{"formula": "GaSc4InN6", "sg": "P3m1", "xc": "DD-r2SCANH", "theoretical lowest direct band-gap energy E_dir [eV]": 2.165}
{"formula": "NbRuTi₂", "sg": "P4/mmm", "xc": "HSE", "density of electronic states g(E) within roughly 0.2 eV on either side of the Fermi level [states/eV per atom]": 0.679, "average Fermi velocity [10⁵ m/s]": 4.561}
{"formula": "kotulskite (PdTe)", "sg": "P6₃/mmc", "case": "ε_[0001] = -2.25%, uniaxial", "xc": "HSE", "cell volume per atom [Å^3/atom]": 21, "measured": "unstrained PdTe (P63/mmc): volume 21.17 Å³/atom (diffraction)"}
{"formula": "BaBi₂O₆", "sg": "P-31m", "xc": "GGA-PBEsol", "remark": "doubtful", "hole effective mass (harmonic mean over directions) [m_0]": 3.991}
{"formula": "Fe₄TiZr", "sg": "F-43m", "xc": "GGA-PBEsol", "remark": "doubtful", "density of electronic states g(E) within roughly 0.2 eV on either side of the Fermi level [states/eV per atom]": 1.081, "spin polarization near the Fermi level [%]": -13.54, "G_VRH [GPa]": 74.95, "modulus of elasticity (Hill average) [GPa]": 196.4, "single-crystal elastic constant C11 [GPa]": 246.9, "single-crystal elastic constant C12 [GPa]": 135.4}
{"formula": "Ca₃GaO", "sg": "Pm-3m", "case": "-1.6% (001) biaxial strain", "xc": "r²SCAN", "remark": "doubtful: the k-mesh, or the interpolation on it, may be too coarse", "energy difference ΔE with respect to the unstrained lattice [meV per atom]": 4.000, "half-trace of the in-plane stress tensor (compression negative) [GPa]": -1.660}
{"formula": "AlInSTe", "sg": "Pm", "case": "+0.5% (001) biaxial strain", "xc": "PET-OMAD-S+D3(BJ) (machine-learned potential)", "cell volume per atom [Å^3/atom]": 24}
{"formula": "AsGaIn₅P₅", "sg": "P3m1", "case": "-1% (11-20) biaxial strain", "xc": "GFN1-xTB (tight binding)", "softest optical mode frequency at q = 0 (negative if unstable) [cm-1]": 22.45}
{"formula": "AuCdLaSb₂", "sg": "P3m1", "case": "in the LaAuZnSb₂ lattice", "xc": "AM05", "theoretical lowest direct band-gap energy E_dir [eV]": 0.386}
{"formula": "CaClInO₂", "sg": "C2/m", "xc": "HSE", "softest optical mode frequency at q = 0 (negative if unstable) [cm-1]": 84.73}
{"formula": "AlO₃Sc", "sg": "P2₁/m", "xc": "r²SCAN", "cell parameter a [Å]": 5.166, "cell parameter along the b axis [Å]": 3.243, "length of lattice vector c [Å]": 7.438, "density ρ [g/cm^3]": 3.350, "average nearest-neighbor distance [Å]": 1.849, "interaxial angle β in the conventional cell [°]": 107.4, "measured": "AlO3Sc (perovskite, Pnma): density 4.28 g/cm³"}
{"formula": "Al3PAs2", "sg": "I-4m2", "xc": "r²SCAN", "cell volume per atom [Å^3/atom]": 22}
{"formula": "Ti3VC2Ga2", "sg": "P3m1", "xc": "r²SCAN", "ΔH_f [eV per atom]": -0.8}
{"formula": "BaCuSe₃Y", "sg": "P2₁/m", "xc": "PET-MAD-S 1.6 (machine-learned potential)", "remark": "without LO-TO splitting", "top zone-centre optical mode [cm-1]": 210}
{"formula": "Al₂In₃N₃P₂", "sg": "R3m", "case": "in the Ga₃Al₂N₃P₂ lattice", "xc": "HSE", "density of electronic states g(E) within roughly 0.2 eV on either side of the Fermi level [states/eV per atom]": 0.060}
{"formula": "CdB2SiO6", "sg": "R-3", "xc": "MACE-MPA-0 (machine-learned potential)", "remark": "without LO-TO splitting", "top zone-centre optical mode [cm-1]": 1202}
{"formula": "CNVW₃", "sg": "Imm2", "case": "biaxially strained by +3% in the (010) plane, cell otherwise fixed", "xc": "r²SCAN", "average nearest-neighbor distance [Å]": 2.105, "shortest C nearest-neighbour distance [Å]": 2.114, "longest C–X distance (X = first-shell neighbor) [Å]": 2.171}
{"formula": "SO3", "sg": "Pnna", "xc": "r²SCAN", "remark": "without LO-TO splitting", "top zone-centre optical mode [cm-1]": 952}
{"formula": "MgZn3Se3Te", "sg": "P3m1", "xc": "MN15-L", "hole effective mass (harmonic mean over directions) [m_0]": 0.338}
{"formula": "MgS₂Zn", "sg": "R3m", "xc": "vdW-DF3-opt1", "remark": "doubtful: it includes the strain energy of another functional's geometry", "ΔH_f [eV per atom]": -1.2}
{"formula": "AgMgPd₂", "sg": "P4/mmm", "case": "in the MgPd₂Zn lattice", "xc": "HSE12s", "theoretical band-gap energy [eV]": 0.0}
{"formula": "InN₄ScZr₂", "sg": "Cmmm", "xc": "GGA-PBEsol", "remark": "without LO-TO splitting", "top zone-centre optical mode [cm-1]": 558}
{"formula": "Cd₄SeTe₅Zn₂", "sg": "P3m1", "case": "-1.5% (0001) biaxial strain", "xc": "HSE", "remark": "without LO-TO splitting", "top zone-centre optical mode [cm-1]": 217}
{"formula": "P₂Zn", "sg": "P6₃/mmc", "xc": "GGA-PBEsol", "ΔH_f [eV per atom]": 0.1, "measured": "P2Zn (tetragonal, P41212): formation enthalpy -101.7 kJ/mol (298 K)"}